Ca/Si co-substituted wurtzite GaN with cation-site fractions of 16.7% Ca and 16.7% Si, (0001) film, +2% epitaxial strain, one Ga₃₂Ca₈Si₈N₄₈ SQS supercell
functional: PBEsol
remark: not checked against measurements
lattice parameter a: 3.302 Å
lattice constant c: 5.138 Å

wurtzite BeO with Zn on 50% of the cation sites, stress-free, one quasi-random Be24Zn24O48 cell
functional: PBEsol
remark: not checked against measurements
lattice parameter a: 2.969 Å
lattice constant c: 4.772 Å

magnesium and hafnium co-doped zinc blende Al₀.₆₇Sc₀.₃₃N, 2.08 at.% Mg and 2.08 at.% Hf on the cation sublattice, zero external stress, random alloy modelled by one Al₃₀Sc₁₆HfMgN₄₈ SQS
functional: r²SCAN+rVV10
remark: not checked against measurements
lattice parameter a: 4.549 Å

orthorhombic La₄Al₅Br₂ (Cmmm, #65), unit cell chosen so that c < a < b
functional: r2SCAN
lattice parameter a: 16.272 Å
lattice constant b: 17.318 Å
lattice parameter c: 4.367 Å
experiment: a = 16.115, b = 17.206, c = 4.328 Å (diffraction, on the paper's own axes)

polar orthorhombic (space group No. 29) ZrO₂ co-substituted with Y (6.25% of cation sites) and Ti (3.12% of cation sites) plus compensating O-site vacancies (1.56% of O sites), zero external stress, random alloy modelled by one Zr₂₉Y₂TiO₆₃ SQS
functional: r²SCAN+rVV10
remark: not checked against measurements
lattice parameter a: 5.265 Å
b: 5.081 Å
lattice constant c: 5.106 Å

halite-type GaN with dysprosium replacing 25% of the host cations, zero external stress, random alloy modelled by one Ga₃₆Dy₁₂N₄₈ SQS
functional: r²SCAN+rVV10
remark: not checked against measurements
lattice parameter a: 4.489 Å

strontium-doped ZnO, hexagonal BN-like polymorph with planarity enforced, 33.3% cation-site doping, zero external stress, random alloy modelled by one Zn₃₂Sr₁₆O₄₈ SQS
functional: LDA
remark: not checked against measurements
lattice parameter a: 3.587 Å
lattice constant c: 4.795 Å

perovskite SrTiO3 with 1 In for Ti and 1 interstitial H in 4 formula units, lowest arrangement found, stress-free, space group P1, pseudocubic axes a ≤ b ≤ c
functional: r²SCAN+rVV10
remark: not checked against measurements
lattice parameter a: 3.872 Å
lattice constant b: 3.948 Å
lattice parameter c: 4.096 Å
formula unit volume Vfu: 62.62 Å^3
average bond angle at the anions bridging octahedra: 166.0 °
maximum deviation of the cell angles from 90°: 0.3 °